Simulation summary

We ran PET-OMat-S (machine-learned potential) on Ir2Ni2SiGe3 in Pm (at 8 GPa) and found that its volume per atom is 14 Å^3/atom. We ran LDA on AlB3As4 in Imm2 and found that its volume per atom is 19 Å^3/atom. When SrZrO₃ in P4mm is calculated with r2SCAN, the volume per atom is 14 Å^3/atom. When SrZrO3 (Pnma) is measured, the volume is 13.79 Å³/atom (diffraction). We ran PBE+D3(BJ) on MoReS2Te2 in P-6m2 (at 3 GPa) and found that its volume per atom is 20 Å^3/atom. When TiO2 in P42/nmc (at 10 GPa) is calculated with PET-MAD-S 1.6 (machine-learned potential), the volume per atom is 9 Å^3/atom. Measurements on TiO2 (P42/mnm) at ambient pressure find a volume of 10.38 Å³/atom (diffraction). We ran WC on L12 NbZn₃ and found that its volume per atom is 14 Å^3/atom. Measurements on it find a volume of 15.22 Å³/atom (diffraction). We ran r2SCAN+D3(BJ) on GaB₃N₄ in C2/m and found that its volume per atom is 10 Å^3/atom. When GaB₃N₂P₂ in P3m1 is calculated with rev-vdW-DF2, the volume per atom is 14 Å^3/atom. When LuTaO₄ in Cmmm is calculated with SevenNet-0 (machine-learned potential), the volume per atom is 13 Å^3/atom. In experiments on LuTaO4 (P2/c), the volume is 11.92 Å³/atom (diffraction). When zincblende AlP is calculated with PBEsol, the volume per atom is 20 Å^3/atom. We ran PBEsol on In4Al2P3Sb3 in P3m1 and found that its volume per atom is 28 Å^3/atom. When MoSTe in R3m is calculated with optB86b-vdW, the volume per atom is 21 Å^3/atom. When Ti₄Al₃Ru in Im3̄m is calculated with PET-OMat-S (machine-learned potential), the volume per atom is 16 Å^3/atom. We ran PET-OMAD-S (machine-learned potential) on Li₃Zr₂Ir₃B in R3m (-1.5% [0001] uniaxial strain) and found that its volume per atom is 14 Å^3/atom. We ran WC on Fe in Im-3m and found that its volume per atom is 11 Å^3/atom. When it is measured, the volume is 11.64 Å³/atom (10 K, diffraction). We ran MACE-MPA-0 (machine-learned potential) on TaRuO₄ in P2₁/c (+3.6% [001] uniaxial strain) and found that its volume per atom is 11 Å^3/atom. When MgZnO₂ in P3m1 (P3m1 ordering, 33% unlike pairs) is calculated with rigid-ion Morse (force field), the volume per atom is 12 Å^3/atom. We ran PET-OMAD-S (machine-learned potential) on SnWTe₄ in P2/m and found that its volume per atom is 28 Å^3/atom. When hcp Na is calculated with MACE-MPA-0 (machine-learned potential), the volume per atom is 36 Å^3/atom. Experimentally, it has a volume of 37.81 Å³/atom (5 K, diffraction). When Fe2CoNi in P4mm (+4.5% uniaxial strain along [110]) is calculated with MEAM (force field), the volume per atom is 12 Å^3/atom. When InGa₃O₆ in Cm ((010) in-plane biaxial strain of -3%) is calculated with PBE, the volume per atom is 11 Å^3/atom. We ran SevenNet-l3i5 (machine-learned potential) on Pb₂TiSnO₆ in I4mm and found that its volume per atom is 13 Å^3/atom. When cubic BaF₂ in Fm3̄m is calculated with PET-OMat-S (machine-learned potential), the volume per atom is 21 Å^3/atom. In the lab, it shows a volume of 19.86 Å³/atom (diffraction). When ZnS₂O₅ in Pbcn is calculated with PBEsol, the volume per atom is 12 Å^3/atom. We ran PBEsol on PdAuAg₂ in Pmm2 and found that its volume per atom is 16 Å^3/atom. We ran PET-MAD-S 1.6 (machine-learned potential) on Co₂InSb in P2₁ and found that its volume per atom is 15 Å^3/atom. When tetragonal Nb₅Ge₃ is calculated with PET-OMAD-S (machine-learned potential), the volume per atom is 16 Å^3/atom. We ran PBE on Hf3RuN2 in Cc and found that its volume per atom is 14 Å^3/atom. We ran CHGNet 0.3.0+D3(BJ) (machine-learned potential) on InAlS₃ in Cm (-3% [010] uniaxial strain) and found that its volume per atom is 20 Å^3/atom. When Ag₂CuAl₂ in Immm ((001) in-plane biaxial strain of -0.5%) is calculated with PET-MAD-S 1.6 (machine-learned potential), the volume per atom is 15 Å^3/atom. When Zr4ZnAlC2 in P-6m2 is calculated with PBE, the volume per atom is 17 Å^3/atom. When PbSnSSe in C2 is calculated with PBEsol, the volume per atom is 26 Å^3/atom.